First-principles data

## AuSb2Si4 (C2/m)
r2SCAN results
volume: 21.7 Å³/atom

## 1T-S2Zr
LDA results
volume: 20.9 Å³/atom

## GeO2Sr2Te2 (C2/m), at 3 GPa
HSE06 results
volume: 21.9 Å³/atom

## O6TeW (P4/mmm)
PET-OMAD-S (machine-learned potential) results
volume: 14.3 Å³/atom

## AsGaHNa (P6_3mc)
SevenNet-l3i5 (machine-learned potential) results
volume: 19.2 Å³/atom

## ordered CdSe0.125S0.375Te0.5 (Pm), at 4 GPa
Stillinger-Weber (force field) results
volume: 27.4 Å³/atom

## HfCu4Zn (F-43m)
PBEsol results
volume: 13.3 Å³/atom

## RbTe (Pbam), ε_[100] = +1.6%, uniaxial
PBEsol results
volume: 38.3 Å³/atom

## O3Sr2V (C2/m)
PBEsol results
volume: 13.6 Å³/atom

## LiNaRaSe4Sn (I-4), (001)-plane biaxial strain: -0.8%
r2SCAN results
volume: 29.2 Å³/atom

## Cs3K2AuP2 (R-3m)
r2SCAN results
volume: 34.8 Å³/atom

## AlGa4In2Sb7 (R3m)
PET-MAD-S 1.6 (machine-learned potential) results
volume: 30.7 Å³/atom

## O6Pd3Zn (Cmmm), ε_[010] = -0.5%, uniaxial
PBEsol results
volume: 10.8 Å³/atom

## BrPdSe (C2/m)
rev-vdW-DF2 results
volume: 24.1 Å³/atom

## GeMnTe4 (C2/m)
rVV10 results
volume: 27.7 Å³/atom

## D019 SnV3
PET-MAD-S 1.6 (machine-learned potential) results
volume: 15.4 Å³/atom
experimental value: volume = 15.99 Å³/atom (diffraction)

## ordered Ga2.5Al0.5N2Sb (P3m1)
r2SCAN results
volume: 16.5 Å³/atom

## ThMn12-type Be12Ti
PET-OMat-S (machine-learned potential) results
volume: 8.6 Å³/atom

## V3Cr4 (R-3), at 7.5 GPa
BEEF-vdW results
volume: 11.9 Å³/atom

## AlBCo4 (I422), all spins aligned parallel
PBEsol results
volume: 9.9 Å³/atom

## Zn4Te2SSe (Cm)
PBEsol results
volume: 24.2 Å³/atom

## K2ZrTaO6 (Fm-3m), +0.75% biaxial strain in the (001) plane
LDA results
volume: 13.4 Å³/atom

## CrWZr10 (P-1)
PBEsol results
volume: 20.6 Å³/atom

## C2HfSi (P-4m2)
HSE06 results
volume: 13.1 Å³/atom